Compound & Symmetry & Case & Method & Remark & Result & experiment \\
\hline
tetragonal SrCoCuGa$_2$ & P4/mmm, no. 123 & - & r2SCAN & - & formation energy -0.17 eV/atom & - \\
trigonal Ni$_2$Pt & P$\bar{3}$m1, no. 164 & in the Ir$_2$Pt lattice & WC & - & density of states within about 0.2 eV of the Fermi level 1.868 states/eV per atom; mean Fermi velocity 2.420 10⁵ m/s; spin polarisation near the Fermi level -77.49 %; largest spin moment on one atom 0.819 μB & - \\
orthorhombic HfTi$_2$SiO$_8$ & Pmmn, no. 59 & - & AM05 & - & mean electron effective mass 1.39 m_e & - \\
rhombohedral ReSSe & R3m, no. 160 & - & optB88-vdW & - & lowest optical phonon at the zone centre (negative if imaginary) 161.4 cm⁻¹ & - \\
monoclinic Cr$_2$W$_5$ & C2/m, no. 12 & - & MACE-MPA-0 (machine-learned potential) & - & bulk modulus 335 GPa & - \\
orthorhombic V$_2$CoGa & Immm, no. 71 & - & MACE-MPA-0 (machine-learned potential) & doubtful: it relaxed to a cell whose proportions differ from the given one's by over 8%; without LO-TO splitting & highest zone-center phonon frequency 275 cm-1 & - \\
tetragonal Hf$_2$Rh & I4/mmm, no. 139 & - & BEEF-vdW & - & density of states within about 0.2 eV of the Fermi level 0.755 states/eV per atom; mean Fermi velocity 3.613 10⁵ m/s & - \\
triclinic PdS$_6$Br$_2$ & P$\bar{1}$, no. 2 & - & LDA & - & volume 21.1 Å³/atom & - \\
hexagonal UIr$_3$B$_2$ & P6/mmm, no. 191 & - & r2SCAN & - & net magnetic moment 0.35 μB/atom & - \\
tetragonal LuYTl$_6$ & P4/mmm, no. 123 & - & r2SCAN & - & density 11.81 g/cm³; mean distance to the nearest neighbour 3.320 Å; lattice constant a 4.710 Å; lattice constant c 9.442 Å; mean distance from the Tl site to its 12 nearest neighbours 3.333 Å & - \\
monoclinic Hg$_2$PbBi$_5$ & Cm, no. 8 & - & PET-OMat-S (machine-learned potential) & doubtful: it relaxed to a cell whose proportions differ from the given one's by over 8% & lowest optical phonon at the zone centre (negative if imaginary) 14.38 cm⁻¹ & - \\
orthorhombic ZrTaPt$_8$ & Cmmm, no. 65 & - & MACE-MPA-0 (machine-learned potential) & - & bulk modulus 218 GPa & - \\
rhombohedral YZr$_2$Co$_4$Zn & R$\bar{3}$m, no. 166 & - & r2SCAN & - & volume 15.7 Å³/atom & - \\
NbO2 & Fm-3m & - & MACE-MPA-0 (machine-learned potential) & - & elastic Debye temperature 472.3 K & NbO2 (low-temperature phase (distorted rutile), I41/a): Debye temperature = 596 K (from elastic constants) \\
MgCdSe2 & P3m1 & - & PET-OMAD-S (machine-learned potential) & - & energy relative to the P-6m2 structure -62.70 meV/atom & - \\
triclinic C$_{16}$H$_{16}$N$_2$S$_4$ & P$\bar{1}$, no. 2 & under 4 GPa pressure & HSE06+D3 & - & theoretical band gap 2.58 eV & - \\
cubic Rh$_2$MnGa & Fm$\bar{3}$m, no. 225 & - & AM05 & - & net magnetic moment 1.02 μB/atom & - \\
tetragonal Y$_2$Mn$_3$CoSi$_4$ & P$\bar{4}$m2, no. 115 & - & SevenNet-l3i5 (machine-learned potential) & - & bulk modulus 131 GPa & - \\
tetragonal Cr$_2$MoAu$_{12}$ & I4/m, no. 87 & - & LDA & - & density of states within about 0.4 eV of the Fermi level 0.608 states/eV per atom; spin polarisation near the Fermi level 46.15 %; largest spin moment on one atom 3.500 μB & - \\
monoclinic Si$_4$Se$_5$O & C2/m, no. 12 & - & HSE06 & - & density of states within about 0.2 eV of the Fermi level 0.246 states/eV per atom & - \\
orthorhombic Ti$_2$MoGe$_6$ & C222, no. 21 & in the V$_2$MoGe$_6$ lattice & r2SCAN & - & bulk modulus 180 GPa & - \\
cubic V & Pm$\bar{3}$n, no. 223 & - & PBEsol & - & volume 13.3 Å³/atom & V (Im-3m): volume = 13.85 Å³/atom (diffraction) \\
tetragonal LaAgSbF & P4/nmm, no. 129 & uniaxial strain ∥ [001]: -3%, transverse dimensions constant & HSEsol & doubtful: the gap is so narrow that the bands may be crossed or inverted & theoretical band gap 0.05 eV & - \\
rhombohedral CrNiCo$_4$Al$_2$ & R$\bar{3}$m, no. 166 & - & r2SCAN & - & theoretical band gap 0.00 eV & - \\